First-principles data

r2SCAN+rVV10 predicts that Ge2 Sc2 Se5 (P-3m1, No. 164) has a crystal density of 4.971 g/cm³, an average nearest-neighbor distance of 2.709 Å, a lattice parameter a of 3.911 Å, a cell parameter along the c axis of 15.88 Å and an average of the 6 shortest interatomic distances from the Sc site of 2.742 Å.
BLYP gives Mo1 N2 Ta1 (P-6m2, No. 187) a mean atomic volume of 11.0 Å^3/atom.
r2SCAN gives I1 In1 (F-43m, No. 216) a crystal density of 3.334 g/cm³, an average nearest-neighbor distance of 3.394 Å, a lattice parameter a of 7.838 Å and a minimum distance from In to any other atom of 3.394 Å. Experiment gives I1 In1 (Cmcm) a density of 5310 kg/m³, or 5.31 g/cm³.
PET-MAD-S 1.6 (machine-learned potential) predicts that tetragonal WO3 (P4/nmm, No. 129) has a mean atomic volume of 13.9 Å^3/atom. As measured, WO3 (P4/nmm) has a volume of 13.83 Å³/atom (diffraction).
PBE predicts that Cr1 In1 O3 (Pna21, No. 33) has a mean atomic volume of 10.9 Å^3/atom.
PBE predicts that hexagonal La2O3 (P-3m1) has a mean atomic volume of 16.7 Å^3/atom. Experiment gives La2O3 (Ia-3) a volume of 18.62 Å³/atom (diffraction).
PBE predicts that Al1 Cu2 In1 S4 (I-4, No. 82) (+1% biaxial strain in the (001) plane) has an E_strained − E_unstrained of 0.928 meV/atom and an average in-plane stress (tensile positive) of 0.762 GPa.
r2SCAN predicts that CrTiCN (Cm) has a magnetic moment per atom of 0.00 μB/atom.
LDA gives Hg1 I4 Zn1 (P-4m2, No. 115) (-0.8% uniaxial strain along [100]) a mean atomic volume of 35.8 Å^3/atom.
PBEsol predicts that Nb1 O6 Sr2 Ti1 (P4/mmm, No. 123) (+2.4% uniaxial strain along [110]) has a mean atomic volume of 12.5 Å^3/atom.
LDA predicts that Ge3 Sn1 (P-4m2, No. 115) (+2% biaxial strain in the (100) plane, other dimensions held) has a lowest zone-centre optic mode frequency (negative when imaginary) of 68.11 cm-1.
Stillinger-Weber (force field) gives Hg2 Te3 Zn1 (Imm2, No. 44) a GH of 15.87 GPa, a Hill-averaged Young's modulus of 42.63 GPa, a Poisson's ratio (Voigt–Reuss–Hill average) of 0.343, a polycrystalline longitudinal elastic wave velocity vl of 2.999 km/s, a polycrystalline transverse sound velocity of 1.466 km/s and a Debye characteristic temperature from elastic data of 154.7 K.
PBE+D3(BJ) predicts that Hf1 S4 Sn1 (P-3m1, No. 164) has a mean atomic volume of 22.1 Å^3/atom.
PBEsol predicts that BeNiO2 (P3m1) has a magnetic moment per atom of 0.50 μB/atom.
SevenNet-l3i5 (machine-learned potential) predicts that Ge1 Mg2 O4 Zn1 (P4mm, No. 99) has a c44 of 1.14 GPa.
LDA gives Fe1 Nb1 Se4 (P-6m2, No. 187) (+1.5% uniaxial strain along [11-20], other dimensions held) an electronic density of states near the Fermi level (within about 0.2 eV) of 0.731 states/eV per atom, a spin polarization near the Fermi level of -17.44 % and a maximum local spin moment of 1.509 μB.